DFT results

[r²SCAN] YInSc₂Al₂N₆ (Cm, #8): directional harmonic mean hole mass ⟨1/mh*⟩⁻¹ = 0.587 m_0, highest Gamma-point phonon wavenumber of the calculated cell = 689.2 1/cm, formation energy referenced to the C2/m phases of YScAlN₃ and InScAlN₃ = -0.510 meV atom⁻¹
[LDA] D022 titanium trialuminide: DOS within ~0.2 eV of EF = 0.428 states/eV per atom, average Fermi velocity = 4.650 10⁵ m/s
[HSE] NbRu₂Al (Fm3̄m, #225), +1.5% (001) biaxial strain, out-of-plane dimension fixed: lowest zone-centre optic mode frequency (negative when imaginary) = 194.4 1/cm
[r²SCAN] K₂SrCd₂S₄ (C2/m, #12): theoretical energy gap = 2.09 eV
[HSE12s] La4Au2O (I4/mmm): DOS within ~0.2 eV of EF = 0.731 states/eV per atom
[r²SCAN+SOC] K2AuBr3Cl (Amm2) (remark: doubtful: a missing or small moment may come from starting with too little spin, or none): DOS within ~0.4 eV of EF = 0.317 states/eV per atom
[r²SCAN+D3(BJ)] K2TeO3 (P321): average volume per atom = 19.7 Å³/atom [experimental value: K2TeO3 (P-3): volume = 20.11 Å³/atom (diffraction)]
[PET-OMAD-S (machine-learned potential)] Li₃ScPd₄ (Im3̄m, #229): average volume per atom = 14.0 Å³/atom
[GGA-PBEsol] RuPdNi₂ (P4/mmm, #123), at the lattice parameters of MnPdNi₂: DOS within ~0.2 eV of EF = 1.631 states/eV per atom, average Fermi velocity = 2.738 10⁵ m/s, maximum atom-resolved spin moment = 0.000 μB
[HSE] CuPbGeAs₃ (P1, #1): enthalpy of formation = 0.00 eV atom⁻¹
[r²SCAN+rVV10] ordered Mg₀.₂Hg₀.₈O (I4̄, #82): average volume per atom = 16.1 Å³/atom
[LDA] TaPdGe (P6̄m2, #187): DOS within ~0.2 eV of EF = 0.699 states/eV per atom
[r²SCAN] YNbN2 (P63/mmc), +4.5% biaxial strain in the (0001) plane: E_strain = 74.98 meV atom⁻¹, average in-plane normal stress (+ tensile, − compressive) = 20.57 GPa
[r²SCAN] SrCa₅S₂Se₄ (C2/m, #12): mean electronic dielectric constant ε∞ = 4.867, zero-frequency electronic refractive index (directional average) = 2.206
[LDA] 1T-silicon ditelluride (P3̄m1, #164), (0001) biaxial strain, ε = -1.2%: E_strain = 3.166 meV atom⁻¹, average in-plane normal stress (+ tensile, − compressive) = -1.661 GPa
[rev-vdW-DF2] RbRhS₂ (R3m, #160): enthalpy of formation = -0.86 eV atom⁻¹